Simulation summary

Q: What does TPSS give for a (101) film of HfO2 (about 9 Å thick)?
A: The VBM depth below vacuum is 6.73 eV.

Q: What does PBEsol+D3 give for an isolated sheet of beta-InSe (number of layers: 2)?
A: The VBM depth below vacuum is 5.61 eV.

Q: What does DFT-LDA give for the (11-20) surface of PbAl2HfO6 [P-3m1] (3.5 Å film)?
A: The VBM depth below vacuum is 5.57 eV.

Task: estimate the PBE+D3(BJ) result for the (11-20) surface of CuInSe2 [P3m1] (8.1 Å film).
Answer: VBM depth below vacuum 5.07 eV
Measurements on CuInSe2 (I-42d) find an ionisation energy of 5.65 eV (single crystal, (011) face, photoelectron spectroscopy).

Task: estimate the GGA-PBEsol result for the (112̄0) facet of B₂NP [R3m] (d_slab = 8.7 Å).
Answer: VBM depth below vacuum 4.82 eV

Task: estimate the GGA-PBEsol result for the (001) facet of R-MnO₂ (d_slab = 6.9 Å) (remark: not the ground state).
Answer: VBM depth below vacuum 6.43 eV

Q: What does DFT-LDA give for an isolated sheet of MoSeS [C2/m] (1 monolayer)?
A: The VBM depth below vacuum is 5.65 eV.

Q: What does r2SCAN meta-GGA give for a (101) film of BaZn2As2 (about 12 Å thick (on the ordered crystal's own axes))?
A: The VBM depth below vacuum is 4.62 eV.

Q: What does GGA-PBEsol give for the (100) facet of MgCd₂S₃ [Pmn2₁] (d_slab = 4.1 Å)?
A: The VBM depth below vacuum is 6.19 eV.

Q: What does r2SCAN meta-GGA give for an isolated sheet of BAs [P6₃/mmc] (1 monolayer)?
A: The VBM depth below vacuum is 5.12 eV.

Task: estimate the GGA-PBE result for the (112̄0) facet of Li₂HfF₆ [P3̄1m] (d_slab = 7.5 Å).
Answer: VBM depth below vacuum 7.62 eV

Task: estimate the revPBE result for the (0001) surface of corundum-type In2O3 [R-3c] (7.4 Å film).
Answer: VBM depth below vacuum 6.28 eV
In the lab, In2O3 (Ia-3) shows an ionisation energy of 8.15 eV.

Task: estimate the optB86b-vdW result for the (100) surface of HfGeO4 [Cmmm] (9.8 Å film).
Answer: VBM depth below vacuum 7.92 eV

Q: What does r2SCAN meta-GGA give for an isolated sheet of Al₄Ga₂Se₃S₃ (remark: doubtful)?
A: The VBM depth below vacuum is 6.26 eV.

Task: estimate the HSE06@PBE result for a sheet of SnPtS2Se2 [Pm] (2 layers) (remark: doubtful).
Answer: VBM depth below vacuum 6.48 eV

Task: estimate the GGA-PBE result for an isolated sheet of GeSb₂SeTe₃ (remark: doubtful).
Answer: VBM depth below vacuum 4.89 eV